With r2SCAN, we obtain for CdZnTe2 [R3m, no. 160] (+6.75% shear deformation between [1-100] and [0001]) an energy difference ΔE with respect to the unstrained lattice of 6.911 meV per atom and a shear stress of 1.024 GPa.

Calculations on Al5P2AsSb2 [R3m] with r2SCAN yield a lowest optical-branch frequency at the BZ center (negative for an imaginary mode) of 44.92 cm^-1.

Calculations on La3ZnGa2 [P4/mmm] with r2SCAN yield a resistivity–mean free path product in the basal plane of 23.37 10⁻¹⁶ Ω m², a c-axis resistivity–mean free path product of 19.62 10⁻¹⁶ Ω m², a Voigt-Reuss-Hill Poisson ratio ν_VRH of 0.284, a longitudinal sound speed in the polycrystalline material of 3.692 km/s, a v_t (polycrystal) of 2.027 km/s and a Debye temperature from elastic constants of 224.9 K.

Calculations on MnPt2 [Immm] with HSE06 (remark: not the ground state) yield an enthalpy of formation of -0.53 eV per atom.

Calculations on TiCu7 [Fm-3m, no. 225] with r2SCAN+rVV10 yield a D(E) averaged from about 0.2 eV below to about 0.2 eV above E_F of 0.666 states/eV per atom, a spin polarisation of the electronic states near the Fermi level of 57.57 % and a maximum local spin moment of 0.710 μB.

With r2SCAN, we obtain for InGeGaTe3 [I4mm, no. 107] ((100) plane strained biaxially by -1%) an energy difference ΔE with respect to the unstrained lattice of 1.040 meV per atom and a mean biaxial stress (tension positive) of -0.643 GPa.

With r2SCAN, we obtain for Ga4AlAs3N2 [C2, no. 5] a volume of 17.2 Å3/atom.

With HSE06, we obtain for NiCuAl [Cmcm] a D(E) averaged from about 0.2 eV below to about 0.2 eV above E_F of 0.214 states/eV per atom, a Hill shear modulus of 68.82 GPa, a modulus of elasticity (Hill average) of 179.7 GPa, a Voigt-Reuss-Hill Poisson ratio ν_VRH of 0.306, a longitudinal sound speed in the polycrystalline material of 5.941 km/s and a v_t (polycrystal) of 3.142 km/s.

Calculations on Li2O (lithia) [P4_2/mnm, no. 136] ((001) plane strained biaxially by +2%) with rigid-ion Morse (force field) yield a volume of 10.2 Å3/atom. Measurements on unstrained Li2O (Fm-3m) find a volume of 8.18 Å³/atom (diffraction).

Calculations on AuBiO4 [I-4] with MACE-MPA-0 (machine-learned potential) (remark: doubtful: it relaxed to a cell whose proportions differ from the given one's by over 8%; without LO-TO splitting) yield a highest phonon wavenumber at q = 0 (without LO–TO splitting) of 541 cm^-1.

Calculations on Sr2Mg2SiGe [P4mm, no. 99] (under uniaxial strain of -2.25% in the [110] direction, other dimensions fixed) with HSE06 yield a lowest optical-branch frequency at the BZ center (negative for an imaginary mode) of 95.41 cm^-1.

With r2SCAN, we obtain for CaLa2Se3 [P-3m1, no. 164] (keeping the BaLa2Se3 lattice) a c-axis resistivity–mean free path product of 450.9 10⁻¹⁶ Ω m².